Band gap: calculated and measured

Y2CoIn8 (P4/mmm): calculated: LDA 0.00 eV; PBEsol 0.00 eV; GAM 0.00 eV; rVV10 0.00 eV; r²SCAN 0.00 eV; r2SCAN+rVV10 0.00 eV; PBE 0.00 eV | experiment: 0 eV (a metal, no gap)
rock-salt KBr (Fm-3m): calculated: PBEsol 4.33 eV; PBE+SOC 4.27 eV; revTPSS 4.77 eV; GW (G0W0@PBE) 7.09 eV; GW (G0W0@LDA) 7.00 eV; LDA 4.31 eV; GW (G0W0@HSE06) 7.39 eV; HSE06 5.55 eV | experiment: 7.5 eV (rock-salt, approximate); 7.4 eV; 7.6 eV; 7.3 eV (300 K)
CsYCdSe3 (Cmcm): calculated: PBE 2.09 eV; r2SCAN0, on the r2SCAN+rVV10 structure 4.11 eV; LDA 2.03 eV; DD-RSH-CAM with spin-orbit coupling, on the r2SCAN+rVV10 structure 3.66 eV; r²SCAN 2.69 eV; B3LYP, on the r2SCAN+rVV10 structure 3.47 eV; B3LYP 3.30 eV; PBE0 3.75 eV | experiment: 2.54 eV (optical gap, for light along the 11.1 Å axis, at an unstated temperature, by optical absorption, on a single crystal)
NpSn3 (Pm-3m): calculated: PBEsol 0.00 eV; HSE06 0.00 eV; HISS 0.00 eV; r²SCAN 0.00 eV; optPBE-vdW 0.00 eV; OFR2 0.00 eV; PBEsol+SOC 0.00 eV; LDA 0.00 eV | experiment: 0 eV (a metal, no gap)
LiGeSe2 (P-1): calculated: r²SCAN 1.55 eV; HSE06 2.06 eV | experiment: 2.08 eV (UV-visible-NIR diffuse reflectance)
AgRhO2 (R-3m): calculated: SCAN 0.47 eV; r²SCAN 0.35 eV; PBEsol 0.00 eV; WC 0.00 eV; mBJ 1.05 eV | experiment: 1.7 eV (powder, diffuse reflectance)
B1 YbTe: calculated: B3LYP 2.03 eV; BLYP 0.00 eV; HSE06 0.95 eV; optB86b-vdW 0.00 eV; PBE0 2.04 eV; PBEsol 0.00 eV; SCAN 0.00 eV; LDA 0.00 eV | experiment: 1.8 eV (from the 4f states to the 5d bands, at an unstated temperature)
TiS3 (P21/m): calculated: MS2 0.51 eV; PBE0 1.73 eV; GW (G0W0@PBE) 0.96 eV; r²SCAN 0.49 eV; PBEsol 0.15 eV; HSE06 with spin-orbit coupling, on the r2SCAN+rVV10 structure 1.08 eV; LC-ωPBE, on the r2SCAN+rVV10 structure 5.77 eV; PBE0, on the r2SCAN+rVV10 structure 1.78 eV | experiment: 1.07 eV (optical gap, at an unstated temperature, from the photocurrent's spectrum, on interconnected ribbons); 1.3 eV
C15 CaIr2: calculated: PW91 0.00 eV; PBEsol 0.00 eV; optB86b-vdW 0.00 eV; HSE06 0.00 eV; r²SCAN 0.00 eV; LDA 0.00 eV; PBE 0.00 eV; vdW-DF2 0.00 eV | experiment: 0 eV (a metal, no gap)
LaRhGe3 (I4mm): calculated: rev-vdW-DF2 0.00 eV; MS2 0.00 eV; PBE 0.00 eV; PBE+SOC 0.00 eV; HSE06 0.00 eV; PBEsol 0.00 eV; r2SCAN+rVV10 0.00 eV; r²SCAN 0.00 eV | experiment: 0 eV (a metal, no gap)
Rb6Ta4S25 (C2/c): calculated: HSE06 2.37 eV; r2SCAN+rVV10 1.59 eV | experiment: 2.35 eV (powder, diffuse reflectance)
Ce4Si3S12 (R3c): calculated: r²SCAN 0.84 eV; HSE06 3.00 eV | experiment: 2.38 eV (trigonal)